Calculated properties

Ti2TaMo5 [I4/mmm] by r2SCAN -> DOS near E$_F$ (about ±0.4 eV) 1.038 states/eV per atom
Fe$_7$Co$_3$PdNi$_3$ [P4mm], +1.8% [001]/[100] shear strain by PBEsol -> DOS near E$_F$ (about ±0.4 eV) 0.991 states/eV per atom, spin polarisation in the vicinity of the Fermi level -45.08 %, maximum atom-resolved spin moment 2.768 μB, strain-induced change in total energy 1.437 meV atom⁻¹, shear stress 2.214 GPa
C2N2Te3 [Pnma] by r2SCAN+rVV10 -> maximum distance from C to its first-shell neighbors 1.164 Å
HfCl$_4$ [P2/c], +2% equibiaxial strain in (001) by rev-vdW-DF2 -> atomic volume 27.9 A^3/atom; vs lab value: unstrained HfCl4 (P2/c): volume = 27.35 Å³/atom (diffraction)
TaNbPt [P4/nmm] by r2SCAN -> theoretical density 15.11 g/cc, nearest-neighbor distance averaged over all atoms 2.735 Å, lattice constant a 3.351 Å, unit-cell parameter c 9.179 Å, mean bond length between the Pt site and its 14 nearest neighbours 2.978 Å
YCu$_2$Sn$_2$ [P4/nmm], +1% equibiaxial strain in (001) by HSE12s (remark: doubtful) -> DOS near E$_F$ (about ±0.2 eV) 0.258 states/eV per atom
MnRhCoGe [F$\bar{4}$3m] by r2SCAN -> Debye characteristic temperature from elastic data 417.5 K
CuS$_2$O$_7$ [P$\bar{1}$], at 3 gigapascals by LDA+U -> net magnetization 0.00 μB per atom